Simulation summary

Crystal, Space group, Case, measured, Theory, Result
B2 Mn2 Si1, Cmmm, -0.8% biaxial strain in the (001) plane, -, r²SCAN+rVV10, computed Eg 0.0 eV
Ca2 O7 V2, P-1, -1.5% uniaxial strain along [010], -, DFT (r2SCAN), cell volume per atom 13 Å³/atom
rock-salt TiC, Fm-3m, +0.5% uniaxial strain along [110], unstrained TiC (Fm-3m): volume = 10.13 Å³/atom (diffraction), PET-OMat-S (machine-learned potential), cell volume per atom 10 Å³/atom
Ti2V2NiZn, I-4m2, -, -, BEEF-vdW, cell volume per atom 14 Å³/atom